DFT results

- Hf$_2$NiCu$_3$Ga$_2$(11$\bar{2}$0) surface in No. 156, 4.1 Å thick film: HSEsol calculated band gap 0.00 eV
- ScMn6Sn6 in P6/mmm: BEEF-vdW maximum site-projected spin moment 2.277 Bohr magnetons; vs lab value: ordered moment = 2.15 μB (for Mn, roughly, at 2 K, by neutron diffraction)
- AlSnO$_3$(10$\bar{1}$0) surface in No. 162, 8.6 Å thick film: r2SCAN+D3(BJ)-ATM electron affinity (EA) 4.69 eV
- SrLaPd$_2$As$_2$ in No. 164: HSE06 calculated band gap 0.00 eV
- Sn$_3$CuO$_4$ in No. 38, sheet, N = 2 layers: LDA mean density of states in a window of roughly ±0.2 eV centred on E$_F$ 0.202 states/eV per atom
- RuNi$_2$Cu(11$\bar{2}$0) surface in No. 160, 3.8 Å thick film: BLYP (remark: doubtful) mean density of states in a window of roughly ±0.2 eV centred on E$_F$ 1.497 states/eV per atom
- NbMnCoGa in No. 216: LDA (remark: doubtful: it includes the strain energy of another functional's geometry) formation energy -0.27 eV/atom
- RhPt4 in R-3m, (10-11) surface, 7.1 Å film: r²SCAN electron work function 5.58 eV